DFT results

Calculations on ThB6 (Pm-3m) with r²SCAN yield an ω<sub>max</sub>(Γ) without LO-TO splitting of 1328 1/cm, a lowest optical phonon frequency of 181 1/cm and an RMS phonon frequency of 678 1/cm. With r²SCAN+rVV10, for the best-conducting or the mean polarisation, we obtain for BaTaTe<sub>3</sub> (P6<sub>3</sub>/mmc) a lowest plasmon energy for the most conductive or the average polarisation of 6.47 eV. Calculations on Zr<sub>3</sub>NbGa<sub>2</sub> (P-3m1) with linear response in r²SCAN yield an electron-phonon coupling constant λ of 0.68. With r²SCAN, we obtain for YZrCu<sub>4</sub>Si<sub>4</sub> (P4/mmm) a ρ of 6.10 g/cm^3, a formation energy ΔE<sub>cp</sub> relative to the most competing phases of 12 meV/atom, an E<sub>coh</sub> of 4.96 eV/atom and a DOS at E<sub>F</sub> of 0.22 per eV per atom. Calculations on ordered Sr<sub>0.5</sub>Ca<sub>0.5</sub>Ir<sub>2</sub> (F-43m) with r²SCAN yield a formation energy of -0.42 eV/atom. With r²SCAN, we obtain for Li<sub>3</sub>AlW<sub>2</sub>O<sub>9</sub> (P3c1) a calculated E<sub>g</sub> of 3.40 eV. Calculations on thorium nitride bromide (P4/nmm) with optB86b-vdW yield a calculated E<sub>g</sub> of 2.46 eV. With r²SCAN, we obtain for Zr<sub>3</sub>Ti<sub>3</sub>WSb<sub>2</sub> (P-62m) a ρ of 7.71 g/cm^3, a formation energy ΔE<sub>cp</sub> relative to the most competing phases of 87 meV/atom, an E<sub>coh</sub> of 5.35 eV/atom and a DOS at E<sub>F</sub> of 0.75 per eV per atom. Calculations on KCdSb (Pnma) with HSE06+D3 yield a V/N of 28.3 Å³ per atom. With HSE, we obtain for HAsO2 (Pca21) a calculated E<sub>g</sub> of 4.94 eV. With r²SCAN+rVV10, we obtain for Ag2SrSiSe4 (I222) an electron DOS mass of 0.23 m_0, an electron effective mass in the lightest direction of 0.15 m_0, a heaviest principal electron mass of 0.38 m_0, an interband spacing to the next-higher band at the electron band edge of 1.65 eV, a m*<sub>DOS</sub>,h of 0.37 m_0 and an effective hole mass m<sub>h</sub>* along the direction of smallest mass of 0.26 m_0. With G0W0 with spin-orbit coupling, we obtain for 1T-zirconium disulfide (P-3m1) a calculated E<sub>g</sub> of 2.16 eV. When it is measured, the band gap is 1.68 eV (1T octahedral layered). Calculations on bismuth(III) oxide (P-42<sub>1</sub>c) with HSE yield a calculated minimum direct band gap of 2.68 eV. Measurements on it find a band gap of 2.58 eV (β, tetragonal). With r²SCAN, we obtain for Ti<sub>3</sub>CdB<sub>4</sub> (R-3m) a V/N of 11.2 Å³ per atom. Calculations on BaBr<sub>2</sub>O<sub>4</sub> (C2/m) with r²SCAN yield an electronic contribution to the dielectric constant of 3.49, a frequency of the lowest-lying optic mode at the zone centre of 47 1/cm and a highest zone-centre phonon wavenumber with the longitudinal-optical (LO) correction of 740 1/cm. Calculations on La<sub>2</sub>Ni<sub>2</sub>I (P2<sub>1</sub>/m) with r²SCAN+rVV10 yield a V/N of 25.8 Å³ per atom.